Simulation summary

Task: estimate the PBEsol+DMFT result for LuCuNO in P4/mmm.
Answer: calculated band gap 0.00 eV

Task: estimate the HSE06 hybrid DFT result for La3Zn2Ga in P4/mmm (under biaxial strain of +1.5% in the (100) plane).
Answer: calculated band gap 0.00 eV

Q: What does HSE06 hybrid DFT give for W3Al2Si4 in C2?
A: The calculated band gap is 0.00 eV.

Task: estimate the HSEsol result for MnRh in Pm-3m (+0.8% biaxial strain in the (110) plane).
Answer: calculated band gap 0.00 eV

Q: What does vdW-DF-cx give for anatase titanium dioxide in I41/amd?
A: The calculated band gap is 2.01 eV.
Experimentally, it has a band gap of 3.2 eV (anatase, bulk).

Task: estimate the DFT-LDA result for ZnWO4 (zinc tungstate) in P2/c (uniaxially strained by -1% along [010]).
Answer: calculated band gap 2.69 eV

Task: estimate the DFT (PBEsol) result for MgYAl in P63/mmc.
Answer: calculated band gap 0.00 eV

Q: What does HSE06 hybrid DFT give for TiPtPd in P4/nmm?
A: The calculated band gap is 0.00 eV.

Q: What does HISS give for ScPtNiGa in P-6m2?
A: The calculated band gap is 0.00 eV.

Q: What does HISS give for Al3P2As in Pmn21 (constrained to the Ga3P2As lattice)?
A: The calculated band gap is 2.25 eV.

Task: estimate the SCAN0 result for rock-salt cadmium sulfide in Fm-3m (under biaxial strain of +1% in the (111) plane).
Answer: calculated band gap 2.13 eV
Experimentally, unstrained CdS (P63mc) has a band gap of 2.4 eV (bulk).

Task: estimate the DD-r²SCANH result for ordered Ge0.25Si0.75O2 in C2/m.
Answer: calculated band gap 7.67 eV

Q: What does evGW@r²SCAN give for Sr2Hf3O8 in C2/m (pressure: 4.5 GPa)?
A: The calculated band gap is 7.20 eV.

Q: What does HSE12 give for beta-tellurium trioxide?
A: The calculated band gap is 3.61 eV.
In experiments on TeO3 (R-3c), the band gap is 3.25 eV (VF3-type rhombohedral (phase I, beta-TeO3), powder).

Q: What does DD-RSH-CAM give for Cu2CdSiSTe3 in Cm?
A: The calculated band gap is 1.55 eV.

Task: estimate the HSE06 hybrid DFT result for LaScS3 in Cmcm.
Answer: calculated band gap 1.27 eV

Q: What does DFT (PBEsol) give for Al3As2Sb in I-4m2 (under biaxial strain of -1.5% in the (001) plane)?
A: The calculated band gap is 0.97 eV.

Q: What does HSE06 hybrid DFT give for TaPtAl2 in Cmmm?
A: The calculated band gap is 0.00 eV.

Task: estimate the HSE06 hybrid DFT result for ZnZrBi in P4/nmm.
Answer: calculated band gap 0.00 eV

Q: What does rVV10 give for K3Ga3SeS2Te3 in P1?
A: The calculated band gap is 0.00 eV.

Q: What does HSE06 hybrid DFT give for Ag2Al2Se3Te in C2 (-3% biaxial strain in the (001) plane)?
A: The calculated band gap is 2.29 eV.

Q: What does TM give for ScAgPb in F-43m?
A: The calculated band gap is 0.00 eV.

Q: What does HSE06 hybrid DFT give for AuSn in Fm-3m?
A: The calculated band gap is 0.00 eV.
Experiment gives AuSn (B8_1, P63/mmc) a band gap of 0 eV (a metal, no gap).

Task: estimate the HSE06+D3(BJ) result for InAlS3 in R3m (+1.5% biaxial strain in the (0001) plane).
Answer: calculated band gap 2.72 eV